Calculations on Ta at the Nb position (Ta_Nb) (site 3 of 3) in trigonal Nb₃Si₅C₈ (P3m1, no. 156) (8.33% Ta) with DFT (r2SCAN) yield an a-axis length of 3.184 Å, a lattice parameter c of 21.59 Å, an average bond length at the dopant site (4 nearest neighbors) of 2.072 Å and a lattice volume change on a per-atom basis of -0.015 %. With DFT (r2SCAN), we obtain for Sb substituting for Ni in V3Ni (Pm-3n) (12.5% Sb) an a-axis length of 4.675 Å, an average bond length at the dopant site (12 nearest neighbors) of 2.683 Å and a lattice volume change on a per-atom basis of 2.551 %. With DFT (r2SCAN), we obtain for monoclinic Zr₃Ta₂C₅ (C2/m, no. 12) an a-axis length of 10.82 Å, a b-axis lattice constant of 3.248 Å and a lattice parameter c of 7.969 Å. With DFT (r2SCAN), we obtain for Cu substituting for Pt in LaPt4Zn (F-43m) (1 in 16) an a-axis length of 7.598 Å, an average bond length at the dopant site (6 nearest neighbors) of 2.576 Å and a lattice volume change on a per-atom basis of -0.642 %. Measurements on Cu2V2O7 (C2/c) find a = 7.686, b = 8.034, c = 10.121 Å (single crystal, 295 K, single-crystal X-ray diffraction, on the paper's own axes) and a density of 3.86 g/cm³ (β (ziesite), measured specific gravity, synthetic). With DFT (r2SCAN), we obtain for ziesite (copper(II) pyrovanadate) (remark: not the ground state) an a-axis length of 7.729 Å, a b-axis lattice constant of 7.947 Å, a lattice parameter c of 10.11 Å, a crystallographic density Dx of 3.876 g/cm^3, a mean nearest-neighbour distance of 1.734 Å and a ∠(a, c) of the conventional cell of 109.8 degrees. With DFT (r2SCAN), we obtain for Pd3AgSe6 (R3) an a-axis length of 6.555 Å and a lattice parameter c of 16.94 Å. Calculations on Bi at the Ni position (Bi_Ni) in CaF2-type nickel disilicide (1 in 16) with DFT (r2SCAN) yield an a-axis length of 5.480 Å, an average bond length at the dopant site (8 nearest neighbors) of 2.733 Å and a lattice volume change on a per-atom basis of 5.716 %. With DFT (r2SCAN), we obtain for Y at the Sr position (Y_Sr) (site 2 of 2) in triclinic ordered SrHf₀.₇₅Zr₀.₂₅O₃ (P1̄, no. 2) (1 in 8) an a-axis length of 5.734 Å, a b-axis lattice constant of 5.809 Å, a lattice parameter c of 8.157 Å, an average bond length at the dopant site (8 nearest neighbors) of 2.526 Å and a lattice volume change on a per-atom basis of -0.915 %. With hybrid DFT (HSE06), we obtain for P substituting for O (next to 4 Ca and 2 Sr) in SrCa4O5 (C2/m) (1 in 15) an a-axis length of 11.62 Å, a b-axis lattice constant of 3.485 Å, a lattice parameter c of 8.651 Å, an average bond length at the dopant site (6 nearest neighbors) of 2.698 Å and a lattice volume change on a per-atom basis of 5.289 %. With DFT (r2SCAN), we obtain for C at the Se position (C_Se) in cubic palladium diselenide (Pa3̄, no. 205) (1 in 16) an a-axis length of 6.164 Å, an average bond length at the dopant site (4 nearest neighbors) of 2.108 Å and a lattice volume change on a per-atom basis of -3.475 %. Calculations on trigonal LiRhS₂ (P3̄m1, no. 164) with DFT (r2SCAN) yield an a-axis length of 3.561 Å, a lattice parameter c of 5.696 Å, a crystallographic density Dx of 4.617 g/cm^3, a mean nearest-neighbour distance of 2.450 Å and a minimum interatomic distance of 2.393 Å. Calculations on Zr at the Al position (Zr_Al) (site 2 of 3) in orthorhombic FeAl₆ (Cmcm, no. 63) (1 in 24) with DFT (r2SCAN) yield an a-axis length of 7.470 Å, a b-axis lattice constant of 6.492 Å, a lattice parameter c of 8.639 Å and a lattice volume change on a per-atom basis of 1.994 %. With DFT (r2SCAN), we obtain for W substituting for Ta in Ta2Pd3 (I4/mmm) (1 in 10) an a-axis length of 2.813 Å, a lattice parameter c of 19.94 Å, an average bond length at the dopant site (12 nearest neighbors) of 2.785 Å and a lattice volume change on a per-atom basis of -0.521 %. With DFT (r2SCAN), we obtain for Mn at the Co position (Mn_Co) in orthorhombic LaCoPdSb₂ (Cmme, no. 67) (1 in 6) (remark: doubtful) an a-axis length of 6.499 Å, a b-axis lattice constant of 6.516 Å, a lattice parameter c of 10.13 Å, an average bond length at the dopant site (5 nearest neighbors) of 2.662 Å and a lattice volume change on a per-atom basis of 1.908 %. With DFT (r2SCAN), we obtain for tetragonal ScPd₇As₂ (I4/mmm, no. 139) an a-axis length of 4.029 Å, a lattice parameter c of 20.09 Å, a crystallographic density Dx of 9.568 g/cm^3, a mean nearest-neighbour distance of 2.572 Å and a minimum interatomic distance of 2.491 Å. Calculations on As at the B position (As_B) in wurtzite boron phosphide (1 in 24) with DFT (r2SCAN) yield an a-axis length of 3.232 Å, a lattice parameter c of 5.305 Å, an average bond length at the dopant site (4 nearest neighbors) of 2.309 Å and a lattice volume change on a per-atom basis of 2.771 %.